DFT results

rhombohedral LuAgSSe (R-3m, No. 166), biaxial ε∥ = -3%, (11-20) plane by r2SCAN => calculated band gap 1.81 eV
monoclinic Ti2PtSi2 (C2/m, No. 12) by PBEsol => calculated band gap 0.00 eV
tetragonal Rb2CdF2Cl2 (I4/mmm, No. 139), under 4.5 GPa by DD-RSH-CAM+SOC => calculated band gap 8.14 eV
cubic MgYZnGa (F-43m, No. 216), using the MgYAuGa cell parameters by r2SCAN+D3(BJ) => calculated band gap 0.00 eV
rhombohedral Cd5SSeTe3 (R3m, No. 160) by rev-vdW-DF2 => calculated band gap 0.00 eV
rhombohedral Ba2AuO2I (R-3m, No. 166) by HSE06 => calculated band gap 3.47 eV
tetragonal InPO4 (I41/amd, No. 141), using the LuPO4 cell parameters by HSE03 => calculated band gap 4.41 eV [experimental value: unstrained InPO4 (orthorhombic, Cmcm): band gap = 4.5 eV]
rhombohedral GeSi7C2 (R3m, No. 160), biaxial ε∥ = -1%, (0001) plane by OFR2 => calculated band gap 0.00 eV
rhombohedral Ag2ZnIn (R3m, No. 160) by HSEsol => calculated band gap 0.00 eV
SnGeSi6 (Pmm2) by PBE0 => calculated band gap 1.47 eV
CsCu2BiCl6 (R-3), -2% uniaxial strain along [0001] by HSE06 => calculated band gap 3.46 eV
rhombohedral In2Ga3P3As2 (R3m, No. 160) by HSE06 => calculated band gap 0.97 eV
orthorhombic GaAl2N3 (Imm2, No. 44) by PBEsol => calculated band gap 3.18 eV [experimental value: GaAl2N3 (alloy, P63mc): band gap = 4.87 eV (film, optical transmittance and reflectance)]
orthorhombic Al3B2As5 (Imm2, No. 44), (100) biaxial strain, ε∥ = +3%, ε⊥ = 0 by PBE0 => calculated band gap 1.99 eV
SrW2O6 (C2/m), -1% biaxial strain in the (001) plane by LDA => calculated band gap 1.29 eV
B2 TiRu (Pm-3m, No. 221), uniaxial [111] strain of -4.5%, laterally clamped by OFR2 => calculated band gap 0.00 eV [experimental value: unstrained TiRu (B2, Pm-3m): band gap = 0 eV (a metal, no gap)]